Simulation summary

[HSE06+D3] BaGeOTeSe (P212121): cell volume per atom = 26.9 Å³/atom
[r²SCAN] CsAlO2 (Fd-3m): cell volume per atom = 16.8 Å³/atom [experimental value: volume = 16.60 Å³/atom (diffraction)]
[r²SCAN] Y2TcO5 (C2/m): cell volume per atom = 13.2 Å³/atom
[r²SCAN] TiVSe4 (P2/m): cell volume per atom = 22.3 Å³/atom